DFT results

Formula, Symmetry, System, Functional, Cell volume per atom [A^3/atom], expt.
BaCu2O2, "I41/amd, #141", ε_biax = -1.5% in the (110) plane, r2SCAN, 16, unstrained BaCu2O2 (I41/amd): volume = 16.48 Å³/atom (diffraction)
double perovskite Sr2NiWO6, "I4/m, #87", -, r2SCAN, 12, volume = 12.22 Å³/atom (diffraction)
Ga3BN2As2, "Pm, #6", -, MACE-MPA-0 (machine-learned potential), 15, -
Ba2CaTaO6, "C2/m, #12", ε_biax = -0.5% in the (001) plane, PBEsol, 15, -